Computed values

| Crystal | Symmetry | System | Method | Remark | Mean atomic volume [Å³ per atom] | measured |
|---|---|---|---|---|---|---|
| MgZnO2 | Pmn21 | +3% uniaxial strain along [001] | rigid-ion Morse (force field) | - | 12.0 | - |
| CuCo7Ta4 | C2/m | - | revPBE | - | 13.0 | - |
| Al2Ga5InP8 | Cm | - | GFN1-xTB (tight binding) | - | 22.5 | - |
| CoRh | P-6m2 | -1.2% (10-10) biaxial strain | vdW-DF | - | 13.3 | - |
| TaCuO3 | Cmcm | - | r2SCAN+rVV10 | doubtful: it relaxed to a cell whose proportions differ from the given one's by over 8% | 14.7 | - |
| Ag3Cu3Sn2 | Pm | -0.8% uniaxial strain along [001] | GGA-PBEsol | - | 16.1 | - |
| Mn2HfP | I41/amd | - | GGA-PBE | - | 13.3 | - |
| CdSn5O6 | Cm | +0.75% uniaxial strain along [100] | PBE+D3(BJ) | - | 17.5 | - |
| Eu2AgGe3 | Fddd | - | PBE+U | - | 25.2 | - |
| iodargyrite (silver(I) iodide) | - | - | GGA-PBEsol | - | 33.5 | volume = 34.03 Å³/atom (diffraction) |
| Al3TaTi2 | Pmmm | +2% (100) biaxial strain | EAM (force field) | doubtful: it relaxed to a cell whose proportions differ from the given one's by over 8% | 18.2 | - |
| In2Sc2YN5 | I4mm | - | vdW-DF-C09 | - | 12.6 | - |
| Ni4GeSi3 | R3 | +3% (10-10) biaxial strain | GGA-PBE | - | 12.4 | - |
| zinc-blende FeN | F-43m | -0.8% uniaxial strain along [110] | GGA-PBE | - | 9.5 | unstrained FeN (F-43m): volume = 9.99 Å³/atom (diffraction) |
| B2 VRu | Pm-3m | - | GGA-PBE | - | 13.6 | volume = 13.50 Å³/atom (diffraction) |
| h-boron nitride | - | -1% strain applied along the [11-20] axis | GFN1-xTB (tight binding) | - | 9.1 | unstrained BN (P63/mmc): volume = 9.04 Å³/atom (diffraction) |
| SnCa2TeO6 | C2/m | +1% (001) biaxial strain | SevenNet-l3i5 (machine-learned potential) | - | 13.9 | - |
| Sn2ZrHfO8 | Cmm2 | - | GGA-PBE | - | 12.7 | - |
| Al2Ag2Sr | I4/mmm | - | LDA | - | 21.0 | - |
| CuVCl2F | C2/m | under 6 GPa | r²SCAN | - | 16.2 | - |
| MoWN2 | Cc | - | r²SCAN | - | 10.2 | - |
| Hg2CdTe3 | C2 | - | PET-OMAD-S+D3(BJ) (machine-learned potential) | - | 27.8 | - |
| SiGe11 | P3m1 | - | GGA-PBEsol | - | 22.5 | - |
| ZnMg3O4 | P-43m | -1% (001) biaxial strain | rigid-ion Morse (force field) | - | 12.0 | - |